First-principles data

Compound, Space group, System, observed, Functional, Remark, Result
CaLi₄P₂, R-3m, -, -, r²SCAN, -, lowest optical phonon at the zone centre (negative if imaginary) 147.4 cm⁻¹
CsCl-type TiCo, -, "under biaxial strain of +3% in the (110) plane, other dimensions fixed", -, LDA, doubtful, "energy relative to the unstrained cell 27.39 meV/atom; mean in-plane stress, positive in tension 11.96 GPa"
In2PAs, R3m, +2% biaxial strain in the (0001) plane, -, r²SCAN, -, lattice constant a 4.332 Å; lattice constant c 41.16 Å; density 4.997 g/cm³; mean distance to the nearest neighbour 2.602 Å; shortest distance from In to its first shell of neighbours 2.564 Å; longest distance from In to its first shell of neighbours 2.650 Å
TiCu₂Pt₂, I4/mmm, -, -, PBEsol, -, lowest optical phonon at the zone centre (negative if imaginary) 106.5 cm⁻¹
rock-salt YSb, Fm-3m, -, -, r²SCAN, -, elastic constant C12 19.72 GPa; elastic constant C44 28.60 GPa; highest zone-centre vibration of the computed cell 167.8 cm⁻¹
Cs₂Ag₂ThS₄, C2/m, -, -, PBEsol, -, lowest optical phonon at the zone centre (negative if imaginary) 44.43 cm⁻¹; mean electronic relative permittivity 5.746; long-wavelength refractive index (mean over directions) 2.397
Lu₂HfC₂, Immm, -, -, PBEsol, -, volume 16 Å³/atom
MgTaN2, I41/amd, -, -, PET-MAD-S 1.6 (machine-learned potential), -, volume 10 Å³/atom
La₂PtCuN, P4/mmm, -, -, PBEsol, -, volume 19 Å³/atom
HfTiGe₂Si₂, C2, -, -, r²SCAN, -, phonon-limited resistivity at 300 K 14 μΩ cm
LaIrH₆, R-3m, -2.4% (11-20) biaxial strain, -, r²SCAN, -, strain normal to the (11-20) plane 1.431 %
MgSnCl6, R-3, -, -, G0W0+BSE, -, binding energy of the lowest direct exciton 1.156 eV; energy of the lowest bright exciton 3.864 eV; refractive index at 589 nm with excitons 1.895
chalcopyrite ZnSnAs₂, I-42d, "-2.4% strain along [001], no Poisson relaxation", -, vdW-DF2, "doubtful: differences from other cells or methods may come from unequal k-meshes, smearings or other settings; without LO-TO splitting", top optical phonon 206 cm-1
Sc2Te3, P21/m, -, -, PET-OMat-S (machine-learned potential), -, energy of formation -1.2 eV/atom
rhombohedral BaTiO₃, R3m, +0.5% [11-20] uniaxial strain, "unstrained BaTiO3 (R3m): a = 5.655, c = 6.955 Å (diffraction); unstrained BaTiO3 (perovskite, P4mm): density 6.02 g/cm³", r²SCAN, -, lattice constant c 6.978 Å; density 5.950 g/cm³; mean distance to the nearest neighbour 2.065 Å; shortest distance from Ti to its first shell of neighbours 1.879 Å; longest distance from Ti to its first shell of neighbours 2.164 Å; mean transverse strain -0.148 %
NaBaAgSnSe₄, I-4, -, -, PBEsol, -, mean electron mass 0.21 m_e
Ti2CSb, P63/mmc, -, -, PBEsol, -, energy of formation -0.8 eV/atom
SrNi₂Si₂N, I4/mmm, -, -, PBEsol, without LO-TO splitting, top optical phonon 942 cm-1
CaV₂O₆, C2/m, -, -, PBEsol, -, volume 15 Å³/atom
Na₄GaI₅, I4/m, -, -, r²SCAN, without LO-TO splitting, top optical phonon 138 cm-1
VPd5, Cmmm, -, -, SevenNet-l3i5 (machine-learned potential), -, lowest optical phonon at the zone centre (negative if imaginary) 93.46 cm⁻¹
NaIn₃P₂Te₂, P-4m2, -, -, GAM, doubtful: the cell is unstable against strain in DFT, elastic constant C11 67.26 GPa; elastic constant C12 9.04 GPa; elastic constant C13 22.20 GPa; elastic constant C33 51.23 GPa; elastic constant C44 0.20 GPa
AlBiO₄, Cmmm, -, -, r²SCAN, -, volume 11 Å³/atom
LaPt₂Si₂, I4/mmm, -, "LaPt2Si2 (CaBe2Ge2 type, P4/nmm): band gap 0 eV (a metal, no gap)", HISS, -, calculated band gap 0.0 eV